Calculated properties

[PBE] Mn4Pt5Ni7 (Cmm2) (remark: doubtful): magnetic moment = 1.1 μB/atom
[HSE06@PBE] monoclinic zirconium(IV) oxide: calculated band gap = 5.6 eV [experiment: band gap 5.5 eV]
[PBEsol] ordered Zr0.5Ti0.5N (Pmmn) (remark: doubtful: it includes the strain energy of another functional's geometry): formation energy = -1.9 eV/atom
[RPBE] FeB-type hafnium monosilicide, (100) face, 6.9 Å thick layer: calculated band gap = 0.0 eV
[PET-MAD-S 1.6 (machine-learned potential)] ordered ZnSe0.6Te0.4 (Imm2) (remark: without LO-TO splitting): highest zone-center phonon = 226 cm-1
[PET-MAD-S 1.6 (machine-learned potential)] omega-zirconium (P6/mmm), (0001) face, 5.2 Å thick layer: surface energy = 2.3 J/m2 [experiment: Zr (α (hcp), P63/mmc): mean surface energy 1.9 J/m²]
[PBE] HfTi2VO8 (Cm): magnetic moment = 0.1 μB/atom
[PBEsol] InAlP2 (P-4m2), Sn substituting for In, 10% Sn: calculated widest gap near the Fermi level = 1.414 eV, calculated gap between filled and empty levels = 0.000 eV [experiment: Al0.5In0.5P (alloy, F-43m): smallest direct gap 2.61 eV (film, 6e+17 carriers per cm³, p-type cladding layer in laser structure, photoreflectance)]
[PBE+D3(BJ)] CsKSnCl6 (F-43m), (110) face, 11.1 Å thick layer: electron affinity = 4.7 eV
[MACE-MPA-0 (machine-learned potential)] ZrTa2Si6 (C222): volume = 15 Å³/atom
[PBE+D3(BJ)] 2H-aluminum monophosphide: calculated band gap = 1.9 eV [experiment: AlP (F-43m): band gap 2.45 eV (300 K, indirect)]
[PBEsol] Nb2WVO8 (P2/m) (remark: doubtful: it includes the strain energy of another functional's geometry): formation energy = -2.3 eV/atom
[PET-OMAD-S (machine-learned potential)] SnSi4C3Ge2 (P3m1) (remark: without LO-TO splitting): highest zone-center phonon = 764 cm-1
[revPBE] Sr2CN2Cl2 (C2/m), (100) surface, 14.3 Å film: ionization potential = 4.4 eV
[PBEsol+D3(BJ)] SnSiO4 (Pmn21), (100) surface, 7.4 Å film: ionization potential = 6.5 eV
[PBEsol] LaFeSi (P4/nmm), neutral La antisite on the Fe site, 24 atoms per supercell, pure elements as reference: formation energy = 3.6 eV
[PET-OMat-S+D3(BJ) (machine-learned potential)] MoSSe (P-6m2), Cl substituting for Se, 1 in 8: substitution energy = -0.1 eV
[PBE+D4] ordered In0.25Ga0.75Te0.5Se0.5 (P3m1), neutral missing Se atom (site 2 of 2), simulation box of 32 atoms (remark: doubtful: the cell, or its vacuum, may be too small for this result): calculated gap between filled and empty levels = 0.064 eV
[PET-OMAD-S (machine-learned potential)] pyrite-type copper disulphide: volume = 15 Å³/atom [experiment: volume 16.17 Å³/atom (diffraction)]
[PBEsol] ordered Sc0.8Al0.2N (I4/mmm): lattice constant a = 3.127 Å, lattice constant c = 21.91 Å, density = 4.292 g/cm³, mean distance to the nearest neighbour = 2.136 Å, shortest distance between two atoms = 2.065 Å
[PET-MAD-S 1.6 (machine-learned potential)] TiVGe2Si2 (F222) (remark: without LO-TO splitting): highest zone-center phonon = 370 cm-1
[PBE] Cd2AsCl (P3m1), (11-20) face, 6.7 Å thick layer: surface energy = 0.1 J/m2
[PBEsol] In2GaAlSb4 (P-4m2), Mg substituting for Ga, 1 in 4: substitution energy = 0.1 eV
[HSE06] GeBi2Te4 (R-3m): calculated band gap = 1.0 eV [experiment: band gap 0.2 eV]
[HSEsol] GaAl5P4Sb2 (Cm): calculated widest gap near the Fermi level = 0.995 eV, calculated gap between filled and empty levels = 0.995 eV
[rVV10] PdPtTe4O10 (P-1), sheet, 1 layer: mean distance to the nearest neighbour = 1.935 Å, height between the outermost atoms = 6.124 Å, lattice constant a = 6.562 Å, lattice constant b = 6.695 Å
[MACE-MPA-0 (machine-learned potential)] InBSbAs (P3m1), neutral As antisite on the Sb site, 36 atoms per supercell, pure elements as reference: formation energy = 0.3 eV
[PBEsol] Pt2PbO4 (P-1): lattice constant a = 5.562 Å, lattice constant b = 6.125 Å, lattice constant c = 6.651 Å [experiment: a = 6.116, b = 6.65, c = 5.55 Å (powder X-ray diffraction, on the paper's own axes)]
[PBEsol] hafnium(IV) oxide (P42/nmc), neutral Cu interstitial defect, simulation box of 24 atoms: largest shift of a host atom = 0.200 Å
[PBE] copper monoxide (P42/mmc), substitutional N on the O site, x_N = 12.5%: density of states within about 0.4 eV of the Fermi level = 0.520 states/eV per atom
[PBEsol] TiNbCo4 (F-43m), substitutional Hf on the Nb site, 1 out of 4 (remark: doubtful): net spin moment of the cell = 2.918 μB, largest spin moment on one atom = 0.198 μB
[PBE+D3(BJ)] ordered SnSSe0.5Te0.5 (P3m1): density of states within about 0.4 eV of the Fermi level = 0.268 states/eV per atom